Simulation summary

Ga3AlAsSb3 (P3m1) | r²SCAN | lattice parameter a 4.253 Å | c-axis lattice parameter 14.04 Å | mass density 5.107 g cm⁻³ | average nearest-neighbour interatomic distance 2.583 Å
GaAlIn2Se4 (P1, triclinic), biaxial ε∥ = +0.8%, (001) plane | GGA-PBEsol | lattice parameter a 6.215 Å | lattice constant b 6.330 Å | c-axis lattice parameter 6.819 Å | mass density 5.123 g cm⁻³ | average nearest-neighbour interatomic distance 2.569 Å | shortest Ga nearest-neighbour distance 2.425 Å
Zn4TiZr (F-43m, cubic) | r²SCAN | lattice parameter a 7.222 Å | mass density 7.064 g cm⁻³ | average nearest-neighbour interatomic distance 2.698 Å
NiNbTi (I4mm, tetragonal) | r²SCAN | lattice parameter a 2.933 Å | c-axis lattice parameter 10.53 Å | mass density 7.312 g cm⁻³ | average nearest-neighbour interatomic distance 2.589 Å
ZnMg2O3 (I4/mmm, tetragonal), +2.4% axial strain in the [110] direction | r²SCAN | lattice parameter a 3.016 Å | c-axis lattice parameter 12.58 Å | mass density 4.704 g cm⁻³ | average nearest-neighbour interatomic distance 2.088 Å | shortest Zn nearest-neighbour distance 2.100 Å | maximum distance from Zn to its first-shell neighbors 2.164 Å
pyrochlore-type Sc2Si2O7, biaxial ε∥ = -2%, (111) plane | r²SCAN | lattice parameter a 9.214 Å | mass density 4.387 g cm⁻³ | average nearest-neighbour interatomic distance 1.821 Å | shortest O nearest-neighbour distance 1.744 Å | maximum distance from O to its first-shell neighbors 2.010 Å | (111) out-of-plane strain 1.619 % [experiment: unstrained Sc2Si2O7 (Fd-3m): a = 9.287 Å (powder, X-ray diffraction); unstrained Sc2Si2O7 (pyrochlore, Fd-3m): density 4.28 g/cm³]
AlNi6Zr (P4/mmm, tetragonal) | r²SCAN | lattice parameter a 3.665 Å | c-axis lattice parameter 7.067 Å | mass density 8.230 g cm⁻³ | average nearest-neighbour interatomic distance 2.499 Å
AuAgSe (P2_1/m, monoclinic) | HSE | lattice parameter a 4.718 Å | lattice constant b 6.008 Å | c-axis lattice parameter 5.889 Å | mass density 7.859 g cm⁻³ | average nearest-neighbour interatomic distance 2.509 Å | average distance from Se to its 4 nearest neighbors 2.528 Å